Compound  Symmetry  Case  Theory  Remark  Result  experiment
tetragonal CdNaSb  P4/nmm  point defect Hg_Cd, 1 in every 8 substituted  HISS  -  calculated largest energy gap near the Fermi level 0.466 eV; calculated E_gap (HOMO-LUMO) 0.466 eV  -
rhombohedral In2AcRbBr6  R3  point defect Hg_In (site 1 of 2), 1 in every 6 substituted  HSE06 hybrid DFT  -  calculated largest energy gap near the Fermi level 2.715 eV; calculated E_gap (HOMO-LUMO) 0.885 eV; net spin magnetisation per cell 1 μ_B; maximum atom-resolved spin moment 0.413 μ_B  -
orthorhombic BaSi2  -  point defect Tl_Si (site 3 of 3), 1 in every 16 substituted  vdW-DF2  doubtful: the moment doesn't fit the electron count, so bands are partly filled on this k-mesh  calculated largest energy gap near the Fermi level 0.294 eV; calculated E_gap (HOMO-LUMO) 0.000 eV  undoped BaSi2 (Pnma): band gap 1.24 eV (diffuse reflectance)
orthorhombic Al4As3Sb  I212121  point defect Sn_Sb, 1 in every 4 substituted  HSE06 hybrid DFT  -  calculated largest energy gap near the Fermi level 0.930 eV; calculated E_gap (HOMO-LUMO) 0.000 eV; maximum atom-resolved spin moment 0.261 μ_B  -
monoclinic PbTiSr2O6  P21/c  -  HSE06 hybrid DFT  -  calculated largest energy gap near the Fermi level 3.216 eV; calculated E_gap (HOMO-LUMO) 3.216 eV  -
ilmenite-type SnZnO3  -  point defect Ag_Sn, 1 in every 8 substituted  r2SCAN meta-GGA  -  calculated largest energy gap near the Fermi level 0.927 eV; calculated E_gap (HOMO-LUMO) 0.000 eV  undoped SnZnO3 (R-3): optical gap 3.7 eV (at an unstated temperature, by optical absorption)
monoclinic NbAlO4  C2/m  point defect S_O (site 1 of 4), 1 in every 32 substituted  GAM  -  calculated largest energy gap near the Fermi level 2.872 eV; calculated E_gap (HOMO-LUMO) 2.872 eV  -
8H-ZnS  P63mc  point defect W_Zn (site 4 of 4), 1 in every 24 substituted  r2SCANh  -  calculated largest energy gap near the Fermi level 1.929 eV; calculated E_gap (HOMO-LUMO) 0.947 eV  undoped ZnS (8H, P63mc): band gap 3.83 eV